Computed values

| formula | space group | case | theory | remark | result | experimental value |
|---|---|---|---|---|---|---|
| Ga₄TeSe₂S | R3m, #160 | biaxial ε∥ = -1.2%, (0001) plane | PBE+D3(BJ) | - | lattice constant a 3.767 Å; lattice constant c 48.03 Å; density 5.034 g/cm³; mean distance to the nearest neighbour 2.459 Å; shortest distance from Ga to its first shell of neighbours 2.398 Å; longest distance from Ga to its first shell of neighbours 2.598 Å | - |
| Co-Zn compound CoZn | P6/mmm, #191 | treated as non-magnetic | PBE | - | lattice constant a 4.859 Å; lattice constant c 4.164 Å; density 7.275 g/cm³; mean distance to the nearest neighbour 2.456 Å | - |
| SnCO4 | Cc | - | PBEsol | - | lattice constant a 7.964 Å; lattice constant b 4.904 Å; lattice constant c 7.717 Å; density 4.521 g/cm³; mean distance to the nearest neighbour 1.485 Å; β of the conventional cell 108.3 ° | - |
| Ru-Co-Ni compound RuCoNi₂ | Cc, #9 | - | PBE | - | lattice constant a 5.118 Å; lattice constant b 8.892 Å; lattice constant c 4.816 Å; density 9.827 g/cm³; mean distance to the nearest neighbour 2.502 Å; β of the conventional cell 121.2 ° | - |
| La2ScFeO6 | R-3 | at 5 GPa | r²SCAN | doubtful: the run may have ended in a false, metastable or unconverged electronic or spin state | lattice constant a 5.558 Å; lattice constant c 13.24 Å; density 6.676 g/cm³; mean distance to the nearest neighbour 2.027 Å; shortest distance from La to its first shell of neighbours 2.412 Å; longest distance from La to its first shell of neighbours 2.797 Å | - |
| SnSiSe₄ | C2, #5 | biaxial ε∥ = +0.5%, (001) plane | PBEsol | - | lattice constant a 5.815 Å; lattice constant b 11.81 Å; lattice constant c 10.80 Å; density 4.159 g/cm³; mean distance to the nearest neighbour 2.355 Å; shortest distance from Si to its first shell of neighbours 2.269 Å | - |
| cubic titanium monocarbide | - | - | PBEsol | - | lattice constant a 4.293 Å; density 5.028 g/cm³; mean distance to the nearest neighbour 2.146 Å | a = 4.327 Å, density 4.93 g/cm³ (face-centred cubic, 298 K) |
| CuIn₂Al₃O₈ (copper indium aluminum oxide) | Cm, #8 | biaxial ε∥ = +0.8%, (001) plane | PBE | - | lattice constant a 17.23 Å; lattice constant b 3.295 Å; lattice constant c 5.697 Å; density 5.181 g/cm³; mean distance to the nearest neighbour 1.907 Å; shortest distance from Al to its first shell of neighbours 1.794 Å | - |
| GeSi₃ | R3m, #160 | biaxial ε∥ = +1%, (0001) plane | PBEsol | - | lattice constant a 3.927 Å; lattice constant c 18.95 Å; density 3.087 g/cm³; mean distance to the nearest neighbour 2.375 Å; shortest distance from Si to its first shell of neighbours 2.353 Å; longest distance from Si to its first shell of neighbours 2.411 Å | - |
| cubic perovskite potassium tin triiodide | - | - | r²SCAN | - | lattice constant a 6.197 Å; density 3.758 g/cm³; mean distance to the nearest neighbour 3.355 Å | - |
| Sc₂ZnSi (scandium zinc silicide) | P4/mmm, #123 | pressurized to 6 GPa | PBEsol | - | lattice constant a 3.270 Å; lattice constant c 6.186 Å; density 4.604 g/cm³; mean distance to the nearest neighbour 2.779 Å; shortest distance from Si to its first shell of neighbours 2.776 Å; longest distance from Si to its first shell of neighbours 3.270 Å | - |
| 3C-carborundum | - | pressurized to 10 GPa | PBE | - | lattice constant a 4.324 Å; density 3.294 g/cm³; mean distance to the nearest neighbour 1.872 Å; shortest distance from Si to another atom 1.872 Å | SiC (fcc, F-43m) at ambient pressure: a = 4.35 Å; SiC (β, cubic, F-43m) at ambient pressure: density 3.21 g/cm³ (theoretical) |
| Ag₂B (silver boride) | P4₂/mnm, #136 | - | PBE | - | lattice constant a 5.085 Å; lattice constant c 3.660 Å; density 7.949 g/cm³; mean distance to the nearest neighbour 2.212 Å | - |
| Mg₂GaAlIn₂O₈ | Pm, #6 | +1% [001] uniaxial strain | PBE | - | lattice constant a 5.795 Å; lattice constant b 3.337 Å; lattice constant c 8.798 Å; density 5.038 g/cm³; mean distance to the nearest neighbour 1.981 Å; shortest distance from In to its first shell of neighbours 2.205 Å | - |
| Ta₂NbC₃ (tantalum niobium carbide) | P6̄m2, #187 | - | r²SCAN | doubtful: the k-mesh, or the interpolation on it, may be too coarse | lattice constant a 3.711 Å; lattice constant c 13.21 Å; mean distance to the nearest neighbour 2.143 Å; shortest distance from C to its first shell of neighbours 2.143 Å; longest distance from C to its first shell of neighbours 2.208 Å | - |
| GdBa₂SbO₆ double perovskite | - | - | PBE | - | lattice constant a 8.579 Å; density 6.835 g/cm³; mean distance to the nearest neighbour 2.247 Å | a = 8.475 Å (295 K, powder X-ray Rietveld refinement), density 7.054 g/cm³ |
| DyCrSe3 | Pnma | - | PBE | - | lattice constant a 8.381 Å; lattice constant b 3.876 Å; lattice constant c 13.21 Å | - |
| Ga₂PAs | Pmn2₁, #31 | biaxial ε∥ = +1%, (001) plane | r²SCAN | - | lattice constant a 3.972 Å; lattice constant b 7.942 Å; lattice constant c 5.501 Å; density 4.695 g/cm³; mean distance to the nearest neighbour 2.389 Å; shortest distance from Ga to its first shell of neighbours 2.370 Å | - |
| PbVN₂ (lead vanadium nitride) | R3̄m, #166 | pressurized to 4 GPa | PBEsol | - | lattice constant a 2.970 Å; lattice constant c 19.15 Å; density 9.743 g/cm³; mean distance to the nearest neighbour 2.191 Å; shortest distance from N to its first shell of neighbours 2.004 Å; longest distance from N to its first shell of neighbours 2.004 Å | - |
| DyY | P-6m2 | - | LDA | - | lattice constant a 3.478 Å; lattice constant c 5.501 Å; density 7.242 g/cm³; mean distance to the nearest neighbour 3.406 Å; shortest distance from Y to another atom 3.406 Å | - |
| K-Ni-In compound K₄Ni₇In₂ | R3̄m, #166 | - | PBE | - | lattice constant a 6.071 Å; lattice constant c 28.41 Å | - |
| LiBiTi₂O₆ (lithium bismuth titanium oxide) | R3, #146 | - | r²SCAN | - | lattice constant a 5.383 Å; lattice constant c 13.68 Å; density 5.914 g/cm³; mean distance to the nearest neighbour 1.931 Å; longest distance from Bi to its first shell of neighbours 2.405 Å | - |
| ScInAlN3 | I4mm | +0.5% biaxial strain in the (001) plane | PBEsol | - | lattice constant a 3.166 Å; lattice constant c 13.08 Å; density 5.795 g/cm³; mean distance to the nearest neighbour 2.071 Å; shortest distance from N to its first shell of neighbours 2.024 Å; longest distance from N to its first shell of neighbours 2.413 Å | - |
| Ge₅SiP₆ | - | 2D slab | PBEsol | - | lattice constant a 3.595 Å; lattice constant b 21.06 Å; mean distance to the nearest neighbour 2.327 Å; height between the outermost atoms 4.877 Å; shortest distance from P to its first shell of neighbours 2.254 Å; longest distance from P to its first shell of neighbours 2.374 Å | - |
| Bi₂V₄O₁₁ (bismuth vanadium oxide) | C2/m, #12 | - | PBE+U | - | lattice constant a 14.51 Å; lattice constant b 3.880 Å; lattice constant c 10.07 Å; β of the conventional cell 132.3 ° | - |
| IrPt2NiAl4 | Pmm2 | - | PBEsol | - | lattice constant a 2.961 Å; lattice constant b 4.270 Å; lattice constant c 8.547 Å; density 11.51 g/cm³; mean distance to the nearest neighbour 2.549 Å | - |
| LuMo₆S₈ (lutetium molybdenum sulfide) | R3̄, #148 | - | LDA | - | lattice constant a 8.889 Å; lattice constant c 11.13 Å; density 6.585 g/cm³; mean distance to the nearest neighbour 2.408 Å; shortest distance from S to its first shell of neighbours 2.382 Å; longest distance from S to its first shell of neighbours 2.622 Å | a = 9.08, c = 11.15 Å (rhombohedral, hexagonal axes) |
| cubic perovskite PbSnO3 | Pm-3m | at 8 GPa | PBEsol | - | lattice constant a 4.008 Å; density 9.646 g/cm³; mean distance to the nearest neighbour 2.170 Å; shortest distance from Sn to its first shell of neighbours 2.004 Å; longest distance from Sn to its first shell of neighbours 2.004 Å; change in volume -4.275 % | PbSnO3 (phase not stated) at ambient pressure: density 8.1 g/cm³ |
| Nb₅C₂N₃ | R3̄m, #166 | - | PBE | - | lattice constant a 3.137 Å; lattice constant c 38.80 Å; density 7.996 g/cm³; mean distance to the nearest neighbour 2.205 Å; shortest distance from C to its first shell of neighbours 2.185 Å; longest distance from C to its first shell of neighbours 2.188 Å | - |
| TiMoN₂ (titanium molybdenum nitride) | P6̄m2, #187 | - | PBE | - | lattice constant a 2.893 Å; lattice constant c 5.410 Å; density 7.276 g/cm³; mean distance to the nearest neighbour 2.145 Å; shortest distance from N to its first shell of neighbours 2.141 Å; longest distance from N to its first shell of neighbours 2.157 Å | - |
| Pd-Pb-Bi compound PdPbBi | I4mm, #107 | biaxial ε∥ = +0.5%, (001) plane | PBE+D3(BJ) | - | lattice constant a 3.380 Å; lattice constant c 12.66 Å; density 12.00 g/cm³; mean distance to the nearest neighbour 2.951 Å; shortest distance from Bi to its first shell of neighbours 2.921 Å; longest distance from Bi to its first shell of neighbours 2.921 Å | - |
| SnPbSTe | C2/m, #12 | -1% [010] uniaxial strain | PBE | - | lattice constant a 14.59 Å; lattice constant b 4.347 Å; lattice constant c 7.632 Å; density 6.776 g/cm³; mean distance to the nearest neighbour 3.016 Å; shortest distance from Sn to its first shell of neighbours 2.912 Å | - |